Simulation summary

HSEsol run on tetragonal Sr3Ga2O6 [I4/mmm] finished: calculated energy gap = 2.92 eV
r2SCAN+U, with faces that a learned potential relaxed and DFT didn't run on triclinic FeVMoO7 [P-1] finished: E_f (5 nm NP, from slabs relaxed by MLIP, not DFT) = -1.940 eV atom⁻¹
DFT-r2SCAN run on orthorhombic Li2SnTeO6 [Pnn2] finished: formation enthalpy = -1.76 eV atom⁻¹
DFT-HSE06 run on orthorhombic silver indium sulfide finished: average volume per atom = 24.8 A^3/atom; vs experiment: volume = 24.22 Å³/atom (diffraction)
r2SCAN+rVV10 run on hexagonal Sc3Tc [P63/mmc] finished: calculated energy gap = 0.00 eV
DFT (LDA) run on rhombohedral Ra2Mg16Ga [R3m], compare: mixture finished: volume V calculated within the local density approximation (LDA) = 25.04 A^3/atom, formation energy in the local density approximation = -0.050 eV atom⁻¹
QSGW with the vertex run on rhombohedral BaSrO2 [R-3m] finished: Eg (QSGW with vertex corrections) = 5.55 eV, vertex-corrected QSGW direct band gap = 5.55 eV
r2SCAN+rVV10 run on rhombohedral TmBiTe3 [R3m] finished: G = 20 GPa, E = 49 GPa
DFT-r2SCAN run on hexagonal LaPd6Sn4 [P-6m2] finished: mass density = 9.68 g/cm³, formation energy with respect to competing phases = 15 meV per atom, cohesive energy Ec = 4.44 eV atom⁻¹, total density of states (TDOS) at EF = 0.52 per eV per atom
DFT-HSE06 run on trigonal BiGaTeO6 [P-31c] finished: calculated energy gap = 3.53 eV; vs experiment: BiGaTeO6 (P312): band gap = 3.49 eV (298 K, UV-vis diffuse reflectance)
DFT-r2SCAN run on hexagonal Zr2Se [P63/mmc] finished: average volume per atom = 21.9 A^3/atom; vs experiment: Zr2Se (Pnnm): volume = 19.98 Å³/atom (diffraction)
DFT-r2SCAN run on rhombohedral Zn2Sc2O5 [R3m] finished: mass density = 4.55 g/cm³, formation energy with respect to competing phases = 106 meV per atom, cohesive energy Ec = 5.57 eV atom⁻¹
DFT-r2SCAN run on Th5Rh2 [C2/c], (111) surface finished: vacuum work function = 2.91 eV
the study of a defect (r2SCAN, against HSE06's band edges) run on rhombohedral ZnIn4P4S [R3m], aluminum interstitial finished: ΔHf of the defect at EF = E_VBM + Eg/2 in its most favorable growth limit = 1.85 eV, ΔEf of the interstitial (EF at mid-gap, μ of the pure element) = 1.09 eV
DFT-r2SCAN run on TlSc11Al12N24 [Pm], (13-1) surface finished: surface energy γ = 1.70 J m-2
DFT-r2SCAN run on Ca5Ni9P7 [P-6] finished: calculated energy gap = 0.00 eV